Computed values

With TM, we obtain for TlScS$_2$ (space group #194) a volume of 23 Å³/atom. Experimentally, Li2PtO3 (C2/m) has a = 5.184 Å (on the paper's own axes). Calculations on lithium platinate (space group #12) (under an applied pressure of 5 GPa) with r²SCAN yield a lattice constant a of 5.141 Å, a lattice constant b of 8.894 Å, a lattice constant c of 4.980 Å, a density of 7.983 g/cm³, a mean distance to the nearest neighbour of 2.039 Å and a shortest distance from O to its first shell of neighbours of 2.016 Å. Calculations on NaMgAsO4 (space group I-4) (at 20 GPa) with LDA yield a calculated band gap of 3.8 eV. With LDA, we obtain for MgYCu$_2$ (space group #225) a volume of 17 Å³/atom. With r²SCAN, we obtain for Ca$_4$Sc$_4$Ga$_2$O$_{13}$ (space group #121) a density of 2.889 g/cm³, a mean distance to the nearest neighbour of 1.980 Å, a lattice constant a of 9.175 Å, a lattice constant c of 9.389 Å, a mean distance from Sc to its 4 nearest neighbours of 1.974 Å and a mean distance from Ga to its 4 nearest neighbours of 1.845 Å. With PET-OMAD-S (machine-learned potential), we obtain for ordered Ba$_{0.5}$Sr$_{0.5}$Mg$_2$ (space group #216) a longitudinal speed of sound in a polycrystal of 3.592 km/s, a transverse speed of sound in a polycrystal of 1.967 km/s and an elastic Debye temperature of 206.5 K. With HISS, we obtain for ordered CuSn₀.₅Si₀.₅S₂ (space group I4̄2m) (on the lattice of Cu2CoSiS4) (remark: doubtful) a calculated band gap of 0.2 eV. Calculations on ScRu2P2 (space group I4/mmm) with PBEsol+DMFT yield a largest lasting moment of a d shell in the paramagnet of 0.031 μB, a largest instantaneous moment of a d shell of 1.427 μB and a mass enhancement of the quasiparticles of 1.064. With MACE-MPA-0+D3(BJ) (machine-learned potential), we obtain for KNa$_2$Sc$_3$Se$_6$ (space group #8) a transverse speed of sound in a polycrystal of 2.472 km/s and an elastic Debye temperature of 284.5 K. With HSE06, we obtain for NiZnTe (space group #129) (remark: without LO-TO splitting) a highest zone-center phonon frequency of 190 cm-1. Experiment gives InS (Pnnm) a volume of 23.29 Å³/atom (diffraction). Calculations on indium monosulfide (space group #160) with vdW-DF2 yield a volume of 30 Å³/atom. Calculations on Mg$_2$Cd$_3$S$_3$Te$_2$ (space group #160) (+1.6% [11$\bar{2}$0] uniaxial strain) with HSE06 yield a lowest optical phonon at the zone centre (negative if imaginary) of 26.33 cm⁻¹. With r²SCAN, we obtain for magnesium telluride (space group #160) (under an applied pressure of 1.5 GPa) a change in volume of -3.698 %. Experimentally, NiCo (Fm-3m) has an ordered moment of 1.8 μB (for Co, neutron diffraction). With PBEsol, we obtain for NiCo (space group #70) (remark: doubtful: it relaxed to a cell whose proportions differ from the given one's by over 8%) a density of states within about 0.4 eV of the Fermi level of 1.156 states/eV per atom, a spin polarisation near the Fermi level of -66.81 %, a highest zone-centre vibration of the computed cell of 294.9 cm⁻¹ and a largest spin moment on one atom of 1.700 μB. With PBEsol+D3, we obtain for K$_2$HOCl (space group #11) (+1% [001] uniaxial strain) a volume of 20 Å³/atom. With BEEF-vdW, we obtain for GaBr$_2$I (space group #2) (under an applied pressure of 6 GPa) a lowest optical phonon at the zone centre (negative if imaginary) of 44.29 cm⁻¹.